According to DD-r2SCANH with spin-orbit coupling, CuZn2AlSe4 (I-42m) has a calculated band-gap energy of 2.47 eV.
At the PBEsol+U, on the structure from r2SCAN+U level, Mn2InW3Se8 (Cm) (remark: relaxed again into space group C2/m, with a volume 10% larger than its try's) shows an electronic part of the relative permittivity (εel) of 7.74.
According to DFT-r2SCAN, RuBe4 (I4/m) has a V/N of 9.3 Å^3/atom.
According to Boltzmann equation in r2SCAN+rVV10, Cu2CdSiTeSe3 (Cm) has a fraction of the phonon thermal conductivity carried by interband tunneling at 300 K (r2SCAN BTE) of 3.24 %, a lattice thermal conductivity anisotropy ratio κ_max/κ_min at 300 K (BTE, r2SCAN) of 1.20, a lattice contribution to the thermal conductivity along the least conducting axis at 300 K, calculated by solving the BTE with the r²SCAN functional of 2.92 W/m-K, a mean fractional phonon linewidth at T = 300 K from r²SCAN Boltzmann transport calculations of 3.17 %, a directionally averaged lattice thermal conductivity κL at 300 K from the r2SCAN phonon BTE of 3.27 W/m-K and an orientationally averaged lattice contribution to the thermal conductivity for a crystallite size of 20 nm at 300 K (vdW-corrected r2SCAN) of 0.931 W/m-K.
According to r2SCAN+rVV10, Zn2GeTe4 (I-4) has an enthalpy of formation of -0.31 eV/atom.
According to r2SCAN+rVV10, MgInGaS4 (I-4) has a calculated minimum vertical gap between the valence and conduction bands of 2.76 eV.
According to DFT-HSE06, CdAlSbS (I212121) has a net magnetic moment μ of 0.00 Bohr magnetons per atom.
According to r2SCAN+U, ordered W0.5Mo0.5O2 (P21/c) has an enthalpy of formation of -2.07 eV/atom.
According to DFT-r2SCAN, Sc2Mo (P4/nmm) has a principal plasma energy ratio ħω_p,mid/ħω_p,max of 1, a flat-surface absorptance averaged over the solar spectrum of 42 %, a luminous transmittance in daylight (10 nm film) of 26 %, a plasmonic quality factor −ε1/ε2 at 633 nm of 0.00, a 633 nm reflectivity of 51 % and a reflectance difference between polarizations at 633 nm of 6 points.
At the HSEsol level, chalcopyrite silver aluminium diselenide shows a calculated band-gap energy of 2.24 eV. When it is measured, the band gap is 2.55 eV (chalcopyrite).
According to r2SCANh, of the electrons alone, at long wavelengths, CdInAsS (Pca21) has a refractive index (RI) of 2.745 and a Δn of 0.152.
At the DFT-r2SCAN level, ordered Ba0.25Sr0.75ZrO3(100) (Pm) shows a surface energy γ of 1.32 J/m2.
According to DFT-r2SCAN, Cu2ZnGeTe2S2 (Pmn21) has a density of 5.36 g/cm3, an energy relative to the most stable decomposition products of 54 meV per atom and a cohesion energy of 3.31 eV/atom.
According to DFT-HSE06, Ba3SnN (P4/mmm) has a net magnetic moment μ of 0.06 Bohr magnetons per atom.
At the r2SCANh level, CaHgO2 (R-3m) shows a V/N of 17.2 Å^3/atom.
According to r2SCAN+rVV10, Ba2Ag2Te3 (C2/m) has a density of 6.24 g/cm3, an energy relative to the most stable decomposition products of 32 meV per atom and a cohesion energy of 3.82 eV/atom.
At the r2SCAN+rVV10 level, Ti8Al4CN3 (P-3m1) shows a principal plasma energy ratio ħω_p,mid/ħω_p,max of 1, a flat-surface absorptance averaged over the solar spectrum of 48 %, a luminous transmittance in daylight (10 nm film) of 25 %, a plasmonic quality factor −ε1/ε2 at 633 nm of 0.00, a 633 nm reflectivity of 43 % and a reflectance difference between polarizations at 633 nm of 6 points.
At the Boltzmann equation in r2SCAN level, tetrarooseveltite (bismuth orthoarsenate) shows a fraction of the phonon thermal conductivity carried by interband tunneling at 300 K (r2SCAN BTE) of 12.94 %, a lattice thermal conductivity anisotropy ratio κ_max/κ_min at 300 K (BTE, r2SCAN) of 1.44, a lattice contribution to the thermal conductivity along the least conducting axis at 300 K, calculated by solving the BTE with the r²SCAN functional of 2.00 W/m-K, a mean fractional phonon linewidth at T = 300 K from r²SCAN Boltzmann transport calculations of 2.66 % and a directionally averaged lattice thermal conductivity κL at 300 K from the r2SCAN phonon BTE of 2.59 W/m-K.
According to HSE06, on the structure from r2SCAN+U, of the electrons alone, at long wavelengths, LiNi2H3P4O14 (Cc) has a Δn of 0.023 and a refractive index (RI) of 1.603.
According to Boltzmann equation in r2SCAN, scheelite-type BaWO4 (I41/a) has a fraction of the phonon thermal conductivity carried by interband tunneling at 300 K (r2SCAN BTE) of 9.00 %, a lattice thermal conductivity anisotropy ratio κ_max/κ_min at 300 K (BTE, r2SCAN) of 1.19, a lattice contribution to the thermal conductivity along the least conducting axis at 300 K, calculated by solving the BTE with the r²SCAN functional of 2.23 W/m-K, a mean fractional phonon linewidth at T = 300 K from r²SCAN Boltzmann transport calculations of 2.40 % and an average κL (r2SCAN, 300 K) of 2.5 W/m-K. Measurements on it find a thermal conductivity of 3 W/(m K) (tetragonal).
According to DFT-HSE06, K3Al2(PO4)3 (Pna21) has a calculated minimum vertical gap between the valence and conduction bands of 6.39 eV.
According to DFT-HSE06, Ga4SnAs2Se (I-42m) has a calculated minimum vertical gap between the valence and conduction bands of 0.95 eV.
According to DFT-r2SCAN, the (110) surface of beta-HfMo2O8 (C2/c) has an ionization potential of 9.23 eV.
According to r2SCAN+D4, monoclinic tantalum(IV) telluride (C2/m) has a V/N of 27.1 Å^3/atom. Experimentally, it has a volume of 26.32 Å³/atom (diffraction).